NbPd [P4/nmm, tetragonal] was studied in r²SCAN, where its mean density of states in a window of roughly ±0.2 eV centred on E$_F$ equals 0.751 states/eV per atom, its average electron speed at the Fermi level equals 3.777 10⁵ m/s, its orientationally averaged unscreened plasma frequency equals 5.157 eV, its bare in-plane plasma frequency ω$_p$,ab equals 5.579 eV, its c-axis unscreened plasma energy equals 4.188 eV and its mean ρ$_0$ × λ over crystal directions equals 10.08 10⁻¹⁶ Ω m².
RbBeCl3 [Cmc21] was studied in r2SCAN+D3(BJ), where its min. optical phonon freq. at Γ (imag. as negative) equals 53.06 cm-1, its direction-averaged optical dielectric constant equals 2.537 and its n$_∞$ (orientational average) equals 1.593.
Ga2SeSTe [Cc] was studied in HSE06, where its enthalpy of formation equals -0.66 eV/atom.
AsBa$_2$Br$_2$SbSr$_2$ [P2/m, monoclinic] was studied in GGA-PBEsol (remark: doubtful), where its hole effective mass (harmonic mean over directions) equals 0.511 m0.
S$_4$SrW [I4$_1$/a, tetragonal] was studied in MACE-MPA-0 (machine-learned potential), where its incompressibility equals 40 GPa.
Al$_3$BiIn$_4$P$_6$ [Cm, monoclinic] was studied in r²SCAN, where its mass per unit volume equals 4.480 g/cm^3, its mean nearest-neighbour distance equals 2.449 angstrom, its cell length a equals 13.60 angstrom, its b equals 4.131 angstrom, its cell parameter along the c axis equals 12.40 angstrom and its β angle of the conventional unit cell equals 95.97 deg.
Within BLYP, Al$_2$GaN$_4$Y [Pmm2, orthorhombic] is found to have a hole effective mass (harmonic mean over directions) of 1.593 m0.
Within GGA-PBEsol, AlMoTi$_4$ [P4/mmm, tetragonal] (in the unit cell of V$_4$MoAl) (remark: doubtful) is found to have a c-axis unscreened plasma energy of 1.871 eV.
Within PET-OMat-S (machine-learned potential), AgCuMnSe$_4$Sn [I$\bar{4}$, tetragonal] is found to have a Hill shear modulus of 15.72 GPa, a Young's modulus (Voigt–Reuss–Hill average) of 42.68 GPa, a C$_{11}$ of 62.60 GPa, a C$_{12}$ of 46.15 GPa, a C$_{13}$ of 42.36 GPa and a C$_{33}$ of 61.79 GPa.
ordered AlAs$_{0.6}$Sb$_{0.4}$ [Imm2, orthorhombic] (biaxially strained by +3% in the (001) plane) was studied in GGA-PBEsol, where its min. optical phonon freq. at Γ (imag. as negative) equals 58.16 cm-1, its κ$_l$,avg (300 K) equals 24.48 W/(m K) and its mean phonon thermal conductivity κ$_{ph}$ at 300 K, excluding phonon-isotope scattering equals 24.75 W/(m K).
AuCuGeSe$_4$Zn [I$\bar{4}$, tetragonal] was studied in r²SCAN, where its volume per atom equals 23.1 Å^3/atom.
HfS$_2$Se$_2$Ti [C2/m, monoclinic] was studied in LDA, where its mean density of states in a window of roughly ±0.2 eV centred on E$_F$ equals 0.141 states/eV per atom.
Ca2Zn2SiGe [P-6m2] was studied in GGA-PBEsol, where its mean density of states in a window of roughly ±0.2 eV centred on E$_F$ equals 0.219 states/eV per atom, its Hill shear modulus equals 44.54 GPa, its Young's modulus (Voigt–Reuss–Hill average) equals 106.0 GPa, its C$_{11}$ equals 158.1 GPa, its C$_{12}$ equals 34.44 GPa and its C$_{13}$ equals 31.38 GPa.
Within GGA-PBEsol, LiInMn2Sn2 [Imma] is found to have an enthalpy of formation of 0.06 eV/atom.
Within SCAN, KNaAg2Se2 [P-3m1] (remark: doubtful: it includes the strain energy of another functional's geometry) is found to have an enthalpy of formation of -0.74 eV/atom.
Within PET-OMAD-S (machine-learned potential), NaCl-type GaTe is found to have an incompressibility of 56 GPa. Measurements on GaTe (C2/m) find a bulk modulus of 30 GPa (lattice constants under pressure).
Within r²SCAN, PbSe$_2$Sn$_3$Te$_2$ [Cmmm, orthorhombic] is found to have a mass per unit volume of 6.635 g/cm^3, a mean nearest-neighbour distance of 3.106 angstrom, a cell length a of 8.846 angstrom, a b of 12.48 angstrom, a cell parameter along the c axis of 4.426 angstrom and an average distance d$_{avg}$ from Te to the 6 nearest atoms of 3.126 angstrom.
Within TM, HfNiSi$_2$ [Pmn2$_1$, orthorhombic] is found to have a calculated VBM–CBM gap of 0.00 eV.
Within GGA-PBEsol, Co$_2$NiSn$_2$ [P3m1, trigonal] is found to have a mean density of states in a window of roughly ±0.2 eV centred on E$_F$ of 0.980 states/eV per atom, a Hill shear modulus of 67.28 GPa, a Young's modulus (Voigt–Reuss–Hill average) of 176.8 GPa, a C$_{11}$ of 262.0 GPa, a C$_{12}$ of 150.5 GPa and a C$_{13}$ of 69.55 GPa.
CdMg2Te3 [Cc] was studied in r²SCAN, where its highest Γ-point phonon frequency of the simulation cell equals 263.7 cm-1.
CsF$_6$KSb [P3m1, trigonal] was studied in r²SCAN, where its incompressibility equals 26 GPa.
MgSnS3 [Pnma] was studied in GGA-PBEsol (remark: without LO-TO splitting), where its highest Γ-point phonon frequency equals 359 cm-1.
Cu$_2$InMg [Fm$\bar{3}$m, cubic] was studied in HSE06, where its volume per atom equals 15.9 Å^3/atom.
MgCd6SeTe6 [R3m] was studied in r²SCAN, where its cell length a equals 4.580 angstrom, its cell parameter along the c axis equals 78.57 angstrom, its mass per unit volume equals 5.387 g/cm^3 and its mean nearest-neighbour distance equals 2.791 angstrom.
CuGe$_3$NiO$_8$ [Cm, monoclinic] ((100)-plane biaxial strain: -2.25%, cell clamped out of plane) was studied in PET-OMat-S (machine-learned potential) (remark: without LO-TO splitting), where its highest Γ-point phonon frequency equals 731 cm-1.
Heusler AlCo$_2$Ti [Fm$\bar{3}$m, cubic] was studied in r2SCAN+SOC, where its magnetic moment per atom equals 0.25 μ_B/atom. In experiments on it, the saturation moment per atom is 0.1875 μB (5 K, SQUID magnetometry).
GaBAs2 [R3m] (at 2.5 GPa) was studied in HSE06, where its min. optical phonon freq. at Γ (imag. as negative) equals 90.63 cm-1.
Within HSE06+D3(BJ), Se$_4$Sn$_2$Te$_2$Zr [P3m1, trigonal] (biaxially strained by +0.75% in the (0001) plane) is found to have an energy relative to the unstrained structure of 0.865 meV atom⁻¹ and an average in-plane normal stress (+ tensile, − compressive) of 0.783 GPa.
Al$_3$Ru$_2$ [P$\bar{3}$m1, trigonal] was studied in GGA-PBEsol, where its enthalpy of formation equals -0.42 eV/atom.
Within r²SCAN, Y3PdAg2 [P4/mmm] (at 1.5 GPa) (remark: without LO-TO splitting) is found to have a highest Γ-point phonon frequency of 165 cm-1.
Mg$_2$O$_3$Zn [Cc, monoclinic] was studied in B1WC, where its calculated VBM–CBM gap equals 3.87 eV.
RbO2Cl [Cmcm] (-0.5% biaxial strain in the (001) plane) was studied in GGA-PBEsol (remark: without LO-TO splitting), where its highest Γ-point phonon frequency equals 822 cm-1.